Calculated properties

Task: estimate the PBEsol+DMFT result for H2Ti6O13 (space group No. 12).
Answer: maximum long-time d-shell magnetic moment in the paramagnetic phase 0.057 μB and largest instantaneous d-shell magnetic moment 1.180 μB

Task: estimate the DFT-r2SCAN result for the Pt3Au(110) surface (space group No. 47) (11.4 Å thin film).
Answer: surface energy per unit area 1.48 J/m²

Task: estimate the DFT-HSE06 result for a neutral vacant hafnium site (VHf) (site 2 of 2) in Hf4C2SiGe (space group No. 187) (32-atom supercell, referenced to the pure elements) (remark: doubtful: it includes the strain energy of another functional's geometry).
Answer: formation energy E_f 4.69 eV

Experimentally, undoped Li3TaO4 (C2/c) has a smallest direct gap of 4.85 eV (diffuse reflectance).
Q: What does HISS give for palladium at the lithium position (PdLi) (site 1 of 3) in beta-lithium orthotantalate (space group No. 15) (1 out of 12)?
A: The calculated largest energy gap near the Fermi level is 4.035 eV, the calculated E_gap (HOMO-LUMO) is 4.035 eV, the net magnetic moment of the simulation cell (spin only) is 1 μB and the max. atomic spin moment m_s is 0.801 μB.